Simulation summary

Hf2CAs (P6_3/mmc), biaxial ε∥ = +1%, (0001) plane / HISS / density of states within about 0.2 eV of the Fermi level: 0.331 states/eV per atom / energy relative to the unstrained cell: 3.057 meV/atom / mean in-plane stress, positive in tension: 3.234 GPa
V3O (I-42m) / HSE06 / density of states within about 0.4 eV of the Fermi level: 0.498 states/eV per atom
Hf2PdN (Cmcm), uniaxially strained by +2% along [100] / HSE06 / density of states within about 0.2 eV of the Fermi level: 0.495 states/eV per atom / energy relative to the unstrained cell: 4.241 meV/atom / uniaxial stress, positive in tension: 5.029 GPa
Au3VS3Te (R3m) / PBEsol (remark: doubtful) / mean electron effective mass: 1.79 electron masses
C28H30O2S2 (P-1) / r²SCAN+D4 (remark: doubtful: the cell isn't fully relaxed) / mean electron effective mass: 1.87 electron masses
Ba3Y4O9 (R3), +2.4% biaxial strain in the (0001) plane / HSE06 / computed band gap: 4.8 eV [experiment: unstrained Ba3Y4O9 (R3): band gap 5.59 eV (powder, diffuse reflectance)]
PtSn4 (P3121) / BEEF-vdW / formation energy: -0.2 eV per atom
PbSnZnSe3 (P3m1) / B3LYP / computed band gap: 1.7 eV
InNiGaF6 (P312) / r²SCAN+rVV10 / mean electron effective mass: 3.45 electron masses
Zn3SSeTe (Imm2) / r2SCAN (remark: doubtful: it includes the strain energy of another functional's geometry) / formation energy: -0.8 eV per atom
Mn2IrCo2CuAl2 (Fmm2) / PBEsol / formation energy: -0.3 eV per atom
Zr2NbSi2 (P4/mbm), uniaxially strained by -1.2% along [110] / rev-vdW-DF2 / density of states within about 0.2 eV of the Fermi level: 0.418 states/eV per atom
TiNi6Si (P4/mmm) / PET-OMat-S (machine-learned potential) / shear modulus (Hill average): 95.23 GPa / Young's modulus (Hill average): 247.1 GPa / elastic constant C11: 292.8 GPa / elastic constant C12: 155.1 GPa / elastic constant C13: 163.4 GPa / elastic constant C33: 281.8 GPa
In4SeS4 (C2/m) / PBEsol / formation energy: -0.5 eV per atom
MgSc2GeO6 (R3) / MS0 / volume: 11 Å³ per atom
Ni2In3 (P-3m1) / r2SCAN / density of states within about 0.2 eV of the Fermi level: 0.308 states/eV per atom
Cd2Pb2SSe2Te (Amm2) / B1WC / computed band gap: 1.6 eV
Sr2MoRhO6 (R-3) / r2SCAN / density: 6.251 g/cm³ / mean distance to the nearest neighbour: 2.068 Å / lattice constant a: 5.661 Å / lattice constant c: 13.50 Å / mean distance from the Mo site to its 6 nearest neighbours: 1.942 Å
titanium ditelluride (P6_3/mmc) / r²SCAN+D3(BJ) / density of states within about 0.2 eV of the Fermi level: 0.353 states/eV per atom / shear modulus (Hill average): 17.48 GPa / Young's modulus (Hill average): 44.75 GPa / energy relative to the octahedral (1T) structure: 112.6 meV/atom / Poisson's ratio (Hill average): 0.280
MgZrCo2 (Fm-3m) / HSE06 (remark: doubtful: it includes the strain energy of another functional's geometry) / formation energy: 0.0 eV per atom
Si13C (Imm2), P = 10 GPa / r2SCAN / lattice constant a: 3.621 Å / lattice constant b: 25.68 Å / lattice constant c: 5.128 Å / density: 2.627 g/cm³ / mean distance to the nearest neighbour: 2.170 Å / shortest distance from Si to its first shell of neighbours: 1.889 Å
Li2MgNi3H9 (P-3m1) / HSE06 / computed band gap: 0.0 eV
FeCoRuGe (P3m1), P3m1 chemical order, 33% hetero-pairs / PBEsol / density of states within about 0.4 eV of the Fermi level: 0.850 states/eV per atom / spin polarisation near the Fermi level: -29.49 % / largest spin moment on one atom: 2.907 μB
Sc3InGaN5 (Imm2), biaxial ε∥ = -1.5%, (001) plane / PBEsol / computed band gap: 0.8 eV